First-principles data

When Fe3MnY4O12 (space group P21/c) is calculated with r2SCAN meta-GGA, the bulk modulus K is 189 GPa.

When delafossite RhAgO2 (space group R-3m) is calculated with r2SCAN meta-GGA, the magnetic moment per atom is 0.00 μ_B/atom.

When RuCr2S5 (space group C2/c) is calculated with r2SCAN+rVV10, the mean atomic volume is 16.1 Å^3/atom.

We ran r2SCAN+rVV10, at 300 K with vibrations on GaO (space group Pnnm) and found that its phonon-corrected volume V at 300 K from the r2SCAN meta-GGA is 14.10 Å^3/atom.

We ran r2SCAN meta-GGA on Rh5V3Ba (space group P21/m) and found that its ΔEf is -0.31 eV atom⁻¹.

When Co2MnSiO6 (space group P-1) is calculated with r2SCAN+U, the site magnetic moment (max.) is 3.40 μ_B, the saturation magnetization is 0.44 T and the FM stabilisation energy against the most favourable competing order is -21 meV per magnetic atom.

When Ge2WO5 (space group P1) is calculated with r2SCAN meta-GGA, the ΔEf is -1.77 eV atom⁻¹.

When β-AlAgO2 is calculated with r2SCAN meta-GGA, the ΔEf is -2.11 eV atom⁻¹.

We ran DFT (HSE06) on VMg4O5 (space group I4/m) (start: HSE06) and found that its HSE06 starting-point band gap for G0W0 is 3.24 eV.

When Sr2BaAs2 (space group P-3m1) is calculated with r2SCAN meta-GGA, the mean atomic volume is 36.5 Å^3/atom.

Experimentally, CoS2 (pyrite, Pa-3) has a saturation moment per atom of 0.3033 μB (single crystal, magnetometry). We ran r2SCAN+rVV10 on CoS2 (space group P-3m1) and found that its magnetic moment per atom is 0.00 μ_B/atom.

We ran r2SCAN+rVV10 on InBi2Te3 (space group P3m1) and found that its calculated bandgap energy is 0.00 eV.

We ran HSE06 hybrid DFT on Mn2KAsTe (space group I4mm) and found that its calculated direct band gap is 1.87 eV.

We ran r2SCAN+U on Ga2Sc4FeCu5O13 (space group P-6m2) and found that its energy gain of the lowest magnetic state found (collinear or noncollinear) over the trial's own order is 22.4 meV per magnetic atom, its energy gain of noncollinear order at fixed geometry is 24.9 meV per magnetic atom, its spin-spin angle θij of the nearest noncollinear pair is 120 deg, its energy gain of noncollinear order over the lowest collinear state is 21.6 meV per magnetic atom, its E(lowest coplanar or collinear) − E(noncoplanar) is 0.0 meV per magnetic atom and its ΔE = E(FM) − E(lowest order, noncollinear included) is 319 meV per magnetic atom.

When NbOF (space group P4/mmm) is calculated with r2SCAN meta-GGA (remark: the magnetic order is undecided), the magnetic moment per atom is 0.13 μ_B/atom.

When BiY3Li4F16 (space group P-4) is calculated with HSE06 hybrid DFT, the calculated bandgap energy is 7.48 eV.

When Fe2Ni4K5O16 (space group P-3m1) is calculated with r2SCAN meta-GGA, the ΔEf is -1.32 eV atom⁻¹.

We ran r2SCAN+U on LiNi2O5P (space group I41md) and found that its magnetic moment per atom is 0.00 μ_B/atom.

When SiO2 (amorphous) is measured, the ionisation energy is 9.4 eV. When the (110) surface of SiO2 (space group I-42d) is calculated with r2SCAN meta-GGA, the ionisation energy is 6.88 eV.

We ran a test of r2SCAN+U's magnetic order (no splitting calculated) on Cu2As2O7 (space group C2/m) (remark: not an altermagnet) and found that its HSE06-calculated average altermagnetic (AM) splitting of opposite-spin bands is 0.000 eV.

We ran r2SCAN meta-GGA on NbPdO4 (space group I41md) and found that its ΔEf is -1.80 eV atom⁻¹.

We ran r2SCAN meta-GGA on Pt3Y2Si (space group P21) and found that its magnetic moment per atom is 0.00 μ_B/atom.

When P2O5 (space group C2221) is calculated with r2SCAN meta-GGA, the magnetic moment per atom is 0.00 μ_B/atom.

We ran r2SCAN+rVV10 on Ga2C (space group C2) and found that its D_calc is 5.41 g/cm³, its decomposition energy (negative if stable) is 30 meV/atom, its atomisation energy per atom is 4.56 eV atom⁻¹ and its density of states at the Fermi level is 0.12 per eV per atom.